HSE06 predicts that ε-TiO (-1.6% biaxial strain in the (10-10) plane) has a lowest optical phonon at the zone centre (negative if imaginary) of 266.2 cm⁻¹. HSE06 predicts that HfGe2 (Fddd) has a volume of 17.6 Å³ per atom. As measured, HfGe2 (Cmcm) has a volume of 18.03 Å³/atom (diffraction).